DFT results

orthorhombic CuBiO2 (space group Immm, #71) by DFT-r2SCAN → calculated smallest direct gap 0.911 eV
orthorhombic CCl4 (space group Cmc21, #36) by PBE0 → calculated smallest direct gap 7.064 eV
Hf2Pt2S6TeSe (space group P1), on the lattice of Ti2Pt2S6TeSe by HSE06+D3(BJ) → calculated smallest direct gap 1.129 eV
rhombohedral Ga3Al2P4As (space group R3m, #160) by PBE0 → calculated smallest direct gap 2.981 eV
monoclinic Cs4Pb4I3Cl9 (space group Pm, #6), +3% biaxial strain parallel to (100), zero out-of-plane strain by DFT-PBEsol → calculated smallest direct gap 2.597 eV
tetragonal Na2ZnSnSe4 (space group I-42m, #121) by DFT-HSE06 → calculated smallest direct gap 2.666 eV, hole mass (harmonic mean over directions) 0.626 m_e
C6H18SSi2 (space group C2/c) by DSH → calculated smallest direct gap 8.030 eV
3R-GaSe by r²SCAN+D3(BJ) → calculated smallest direct gap 1.437 eV [experiment: band gap 2.1 eV (Photoluminescence)]
Cs2Mg2Zn6As3P3 (space group C2), C2 order with 73% unlike pairs by TASK → calculated smallest direct gap 1.236 eV
tetragonal Cu2ZnO4 (space group I41/a, #88), +2.4% equibiaxial strain in (001) by GLLB-SC → calculated smallest direct gap 1.041 eV
trigonal PbGeSeO6 (space group P312, #149), uniaxial strain ε = -1.5% along [0001] by DFT-HSE06 → calculated smallest direct gap 3.641 eV, energy relative to the unstrained cell 1.365 meV/atom, uniaxial stress, positive in tension -2.044 GPa
Zr5SSe9 (space group P3m1), -2% biaxial strain in the (0001) plane by HSE06+D3 → calculated smallest direct gap 1.591 eV, energy relative to the unstrained cell 8.971 meV/atom, mean in-plane stress, positive in tension -2.963 GPa
NaAlSiSe4 (space group I-4), on the lattice of NaAlSiS4 by DFT-HSE06 → calculated smallest direct gap 4.136 eV
C3I3N3 (space group R-3c), at 4.5 GPa by r²SCAN+D3(BJ) → calculated smallest direct gap 2.324 eV
C26H8Br2F14N2O4 (space group P-1), at 1 GPa by HSE06+D3 → calculated smallest direct gap 2.514 eV
trigonal Cd7BeS6Se2 (space group P3m1, #156) by DD-RSH-CAM → calculated smallest direct gap 2.028 eV